First-principles data

Compound & Symmetry & Case & Theory & Remark & Result & lab value \\
\hline
rhombohedral La6MoSe12 & #148 & - & DFT-r2SCAN & doubtful: the gap is so narrow that the bands may be inverted & electron effective mass 0.78 m₀ & - \\
L12 Ni3Fe & - & (001) in-plane biaxial strain of -1.2% & EAM (force field) & - & V/N 11 Å³/atom & unstrained Ni3Fe (Pm-3m): volume = 11.14 Å³/atom (diffraction) \\
trigonal magnesium telluride & #156 & - & PBE0+SOC & - & theoretical E_g (direct) 3.702 eV & MgTe (F-43m): band gap = 3.67 eV (2 K) \\
tetragonal LaRhAs & #109 & - & DFT-r2SCAN & - & V/N 22 Å³/atom & volume = 21.84 Å³/atom (diffraction) \\
tetragonal Ti2ZnPb & #123 & - & DFT-HSE06 & - & theoretical bandgap 0.0 eV & - \\
Zr2V3Mn & R-3m & - & AM05 & - & density of electronic states g(E) within roughly 0.2 eV on either side of the Fermi level 1.196 states/eV per atom & - \\
hexagonal RbScS2 & #194 & - & DFT-HSE06 & - & minimum optical phonon frequency ω_min at the Γ point (imaginary modes negative) 56.77 cm^-1 & - \\
YHfIr2 & P4/mmm & - & SevenNet-l3i5 (machine-learned potential) & - & V/N 19 Å³/atom & - \\